DFT results

1. CuSn₂Zn₃ [Pmm2], +1.5% biaxial strain in the (100) plane: SevenNet-0 (machine-learned potential) total energy per atom referenced to zero strain 1.121 meV per atom, half-trace of the in-plane stress tensor (compression negative) 0.617 GPa
2. Bi4TeSe3 [R-3m], +2% biaxial strain in the (0001) plane: GGA-PBEsol average volume per atom 28.4 Å³ per atom
3. NbO₆RuSr₂ [I4/m], +2.25% biaxial strain in the (001) plane: MACE-MPA-0 (machine-learned potential) total energy per atom referenced to zero strain 8.638 meV per atom, half-trace of the in-plane stress tensor (compression negative) 4.631 GPa
4. GeSiW [I4mm], -2% biaxial strain in the (001) plane: TPSS calculated band gap Eg 0.00 eV
5. GaInS₃ [R3c], -3% biaxial strain in the (0001) plane: SevenNet-l3i5+D3(BJ) (machine-learned potential) average volume per atom 19.6 Å³ per atom
6. MoNbO₅ [Amm2]: HSE06 magnetic moment 0.10 μB per atom
7. CSi [P6̄m2], +1.2% biaxial strain in the (0001) plane: rev-vdW-DF2 (remark: without LO-TO splitting) ω_max(Γ) 953 cm^-1 [experiment: unstrained CSi (3-layer polytype, F-43m): highest zone-centre phonon = 795 cm⁻¹ (Raman)]
8. Hf₃Se₈Ta₂Te₂ [P3m1], at 0.5 GPa: PBE+D3(BJ) density of states N(E) averaged over approximately EF ± 0.4 eV 0.383 states/eV per atom